When the La-In-Ga compound La₆InGa (No. 187) (at a pressure of 3 GPa) is calculated with r2SCAN, the calculated energy gap is 0.00 eV. When the Mo-Ru-Ni compound MoRu₂Ni (No. 123) is calculated with PBEsol, the electronic density of states near the Fermi level (within about 0.2 eV) is 0.685 states/eV per atom and the mean Fermi velocity ⟨vF⟩ is 4.437 10⁵ m/s. We ran PBEsol on GeMgPb₂S₄ (No. 25) (remark: without LO-TO splitting) and found that its highest phonon wavenumber at q = 0 (without LO–TO splitting) is 251 cm-1. We ran r2SCAN on the Ba-Sr-Hg compound BaSr₂Hg₄ (No. 71) and found that its V/N is 33.0 Å^3/atom. When Ti2Sn (P63/mmc) is calculated with LAK (remark: doubtful: it includes the strain energy of another functional's geometry), the E_f is -0.25 eV per atom. We ran r2SCAN on the lead tin zinc telluride PbSnZn₂Te₄ (No. 12) (keeping the CdSnZn₂Te₄ lattice) and found that its mean nearest-neighbour distance is 2.911 Å and its mean bond length between the Pb site and its 6 nearest neighbours is 3.140 Å. When the cesium lutetium indium iodide Cs₂LuInI₆ (No. 123) (P4/mmm-ordered, unlike-pair fraction 67%) is calculated with r2SCAN, the V/N is 49.6 Å^3/atom. We ran HSE06 on the Ru-In compound RuIn₃ (No. 136) (+3% biaxial (110) strain at constant perpendicular cell length) and found that its calculated energy gap is 0.57 eV. When the lead cadmium mercury selenide PbCd₂HgSe₄ (No. 40) is calculated with HSE06, the energy relative to the I4̄2m ordering is 1.306 meV per atom. We ran LDA on the lead mercury selenide PbHgSe₂ (No. 122) and found that its me* is 0.41 mₑ. We ran r2SCAN on GeSiTi₂ (No. 47) ([001], [100] shear strain component = +4.5%) and found that its electronic density of states near the Fermi level (within about 0.2 eV) is 0.537 states/eV per atom, its mean Fermi velocity ⟨vF⟩ is 3.773 10⁵ m/s, its strain energy is 5.763 meV per atom and its shear stress σs is 2.573 GPa. We ran PBEsol on the Mn-Ir-Sn compound MnIr₂Sn₄ (No. 166) (keeping the MnIr₂Al₄ lattice) and found that its K0 is 405 GPa. We ran HSE06 on Mg3Zn3S4Se2 (P3m1) (+2% uniaxial strain along [1-100], other dimensions held) and found that its calculated minimum direct band gap is 2.956 eV, its mh* (harmonic average over directions) is 0.516 mₑ, its strain energy is 2.441 meV per atom and its uniaxial stress (+ tensile, − compressive) is 1.854 GPa. When S₇Sn₄Te (No. 156) (+3% biaxial (0001) strain at constant perpendicular cell length) is calculated with HSE06+D3(BJ), the calculated energy gap is 1.62 eV. When C₄H₆N₂Se₃ (No. 14) (keeping the C₄H₆N₂S₃ lattice) is calculated with HSE06+D3, the calculated energy gap is 3.13 eV. When the Li-Nb-Co-Al compound LiNbCoAl (No. 216) (uniaxially strained by -2.4% along [110]) is calculated with PBEsol, the median of the optical transition energies is 2.163 eV, the strain energy is 6.179 meV per atom and the uniaxial stress (+ tensile, − compressive) is -6.348 GPa. When MnPt3O6 (Cmmm) is calculated with r2SCAN (remark: not the ground state), the maximum local spin moment is 4.397 Bohr magnetons. We ran r2SCAN+D3(BJ) on C₂H₄P₄ (No. 9) and found that its me* is 1.45 mₑ. When the potassium scandium sulfide KScS₂ (No. 5) is calculated with r2SCAN, the E_f is -1.79 eV per atom. We ran r2SCAN on the Ce-Ni-Mg compound CeNiMg (No. 189) and found that its electronic density of states near the Fermi level (within about 0.2 eV) is 1.466 states/eV per atom. We ran PBEsol on the Li-V-Ir-Al compound LiVIrAl (No. 216) and found that its K0 is 177 GPa. We ran PBEsol on NiSnPd3Al (P-6m2) and found that its electronic density of states near the Fermi level (within about 0.2 eV) is 0.446 states/eV per atom. We ran OFR2 on FeGaIn (Pmmm) (spins ferromagnetic) and found that its net magnetic moment μ is 0.40 μB per atom. When AsAuSe₂Y₄ (No. 10) (uniaxially strained by -1.6% along [010]) is calculated with r2SCAN, the calculated energy gap is 0.00 eV. We ran PBEsol on LaCoIr4 (Cmmm) (at 10 GPa) and found that its V/N is 16.0 Å^3/atom. We ran LDA+U on Ge₈H₂₄N₆NiO₄ (No. 2) and found that its V/N is 10.8 Å^3/atom. We ran r2SCAN on the Na-Ca-Ga compound NaCa₂Ga₄ (No. 71) (-1.5% biaxial strain parallel to (100)) (remark: doubtful) and found that its strain energy is 2.374 meV per atom. When the Co-Fe-Zn compound CoFe₂Zn (No. 99) is calculated with MACE-MPA-0 (machine-learned potential), the arithmetic mean of the Voigt and Reuss shear moduli is 67.62 GPa, the modulus of elasticity (Hill average) is 177.3 GPa, the C11 is 202.6 GPa, the C12 is 142.6 GPa, the C13 is 132.8 GPa and the C33 is 188.2 GPa. Experiment gives CrKO8S2 (trigonal) a formation enthalpy of -2352 kJ/mol, or -2.031 eV/atom. When CrKO₈S₂ (No. 147) is calculated with HSE06 (remark: doubtful: it includes the strain energy of another functional's geometry), the E_f is -1.86 eV per atom. When W2Si (P-31m) is calculated with LAK, the calculated energy gap is 0.00 eV. When ludlockite As₁₀Fe₄O₂₂Pb (+0.5% biaxial strain parallel to (001)) is calculated with rVV10 (remark: not the ground state), the net magnetic moment μ is 0.54 μB per atom. When AsSb (R-3m) is measured, the volume is 25.35 Å³/atom (diffraction). We ran rev-vdW-DF2 on AsSb (P21/m) and found that its V/N is 28.9 Å^3/atom.